tetragonal PbTiO3 (P4mm) by DFT (PBEsol) → V/N 12.6 Å³/atom [measured: volume = 12.68 Å³/atom (298 K, diffraction)]
CoPt2Ni (Pmmm) by DFT (LDA) → magnetic moment 0.75 μB/atom
Ba2TiSnO6 (P4/mmm), -3% biaxial strain in the (001) plane by DFT (PBE) → a-axis lattice constant 5.620 Å, length of lattice vector c 4.217 Å, theoretical density 6.699 g cm⁻³, avg. NN distance rNN 2.154 Å, shortest O–X distance (X in the first shell) 1.932 Å, maximum distance from O to its first-shell neighbors 2.108 Å
rhombohedral Cs2CdSeSO6 (R-3m), R-3m order with 100% unlike pairs by DFT (r2SCAN) → V/N 18.3 Å³/atom